Calculations on cubic Laves phase HfCo2 with v2-sregTM yield a net magnetization of 0.63 μ_B/atom.
Calculations on Pb3SnMgTe5 (R3m) (-2% uniaxial strain along [11-20]) with r²SCAN yield a computed smallest direct gap of 0.898 eV.
With r²SCAN, we obtain for Ti4CoCu3 (Pmm2) (on the lattice of Sc4CoCu3) a density of states N(E) averaged over approximately EF ± 0.2 eV of 1.255 states/eV per atom.
With GGA-PBEsol, we obtain for Co4CuAl5 (P4/mmm) (remark: without LO-TO splitting) a maximum zone-center phonon frequency (no LO-TO splitting) of 414 1/cm.
Calculations on Co2IrMoO8 (C2/m) with r²SCAN yield a largest atomic spin magnetic moment of 2.710 μ_B.
Calculations on YPd2Tl3 (P6/mmm) with r²SCAN yield a calculated density of 11.13 g/cm3, an average nearest-neighbour interatomic distance of 2.922 angstrom, a unit-cell parameter a of 5.926 angstrom, a unit-cell edge length c of 4.490 angstrom and an average distance from the Tl site to its 8 nearest neighbors of 2.893 angstrom.
Calculations on Hg6S4SeTe (P3m1) with PET-OMat-S (machine-learned potential) yield a V/N of 29.2 A^3/atom.
With SevenNet-0 (machine-learned potential), we obtain for Ti4FeAu3 (P4/mmm) (+1.5% isotropic strain within the (110) plane) a strain-induced change in total energy of 2.682 meV atom⁻¹ and an avg. in-plane stress (+ = tension) of 1.719 GPa.
With GGA-PBEsol, we obtain for CuFe4AlTe8 (P-42m) (remark: not the ground state) a density of states N(E) averaged over approximately EF ± 0.4 eV of 1.156 states/eV per atom, a spin polarization near EF of -38.95 % and a largest atomic spin magnetic moment of 2.447 μ_B.
Calculations on alpha-Li3N (+2.4% isotropic strain within the (0001) plane) with GGA-PBEsol (remark: without LO-TO splitting) yield a maximum zone-center phonon frequency (no LO-TO splitting) of 698 1/cm.
Calculations on LaKSeTe (R3m) with HSE yield a bulk modulus of 29 GPa.
With HSE, we obtain for Ag2CdSiSe2Te2 (Fmm2) (+1% biaxial strain in the (001) plane) a unit-cell parameter a of 8.564 angstrom, a cell length b of 8.835 angstrom, a unit-cell edge length c of 12.23 angstrom, a calculated density of 5.523 g/cm3, an average nearest-neighbour interatomic distance of 2.507 angstrom and a shortest center-to-vertex distance in the Se coordination polyhedron of 2.302 angstrom.
With r²SCAN, we obtain for Mg5CoS6 (C2/m) an average distance from the Co site to its 6 nearest neighbors of 2.522 angstrom.
With PBEsol+D3, we obtain for Hg6S2SeTe3 (P3m1) a computed band-gap energy of 0.00 eV.
With GGA-PBEsol, we obtain for ordered Al2Te0.5Se2.5 (C2) a polycrystalline longitudinal sound velocity of 5.064 km/s, a S-wave velocity of the polycrystalline material of 2.757 km/s and a ΘD (elastic) of 329.9 K.
Calculations on CsCl3 (R-3m) with GGA-PBEsol (remark: doubtful) yield a hole eff. mass (directional harmonic avg.) of 2.009 m_0.
With DFT-LDA, we obtain for In2WO6 (I-42m) (remark: without LO-TO splitting) a maximum zone-center phonon frequency (no LO-TO splitting) of 1010 1/cm.
With r²SCAN, we obtain for Sr4RhAg3 (R-3m) a V/N of 27.8 A^3/atom.
With rev-vdW-DF2, we obtain for SrScPt2Ga2 (P-3m1) a V/N of 20.5 A^3/atom.
Calculations on YZn2Sn2 (P4/nmm) with PET-OMat-S (machine-learned potential) (remark: doubtful: it relaxed to a cell whose proportions differ from the given one's by over 8%; without LO-TO splitting) yield a maximum zone-center phonon frequency (no LO-TO splitting) of 227 1/cm.
Calculations on V4GaC2As (P-6m2) with r²SCAN yield a V/N of 11.8 A^3/atom.
With GGA-PBEsol, we obtain for Pt2Ni2AgRu3 (I4mm) a V/N of 13.4 A^3/atom.
Calculations on TaCoSi (F-43m) with PET-OMat-S (machine-learned potential) yield a ΘD (elastic) of 421.1 K.
With r²SCAN, we obtain for ScCu4As2 (P42/mnm) (at the lattice parameters of ScCu4P2) an average nearest-neighbour interatomic distance of 2.387 angstrom and an average distance from the As site to its 6 nearest neighbors of 2.359 angstrom.
With rSCAN, we obtain for In2S (Fmm2) a computed band-gap energy of 0.00 eV.
Experimentally, unstrained VCo3 (P6/mmm) has a volume of 11.21 Å³/atom (diffraction). With GGA-PBEsol, we obtain for VCo3 (P63/mmc) (+3% isotropic strain within the (0001) plane) a V/N of 10.9 A^3/atom.
Calculations on AuAgCl6 (P312) (+2.25% isotropic strain within the (0001) plane) with rSCAN yield a computed band-gap energy of 0.52 eV.
With HISS, we obtain for C3H5N9 (P-1) (+1% isotropic strain within the (001) plane) a computed band-gap energy of 5.20 eV.
With WC, we obtain for Sc9In2GaN3 (P-3m1) (remark: doubtful: it includes the strain energy of another functional's geometry) an E_f of -1.24 eV atom⁻¹.
With HSE06+D3(BJ), we obtain for C5H5BrClN (Pca21) (2 GPa) (remark: doubtful: the cell isn't fully relaxed) an average electron effective mass of 2.51 m_0.
Calculations on CoPtNi2Si5 (Imm2) (+4.5% biaxial strain in the (001) plane) with TM yield a computed band-gap energy of 0.00 eV.
Calculations on MnAuSe4 (P2/m) (spins 120° spiral) with HSE yield a net magnetization of 0.00 μ_B/atom.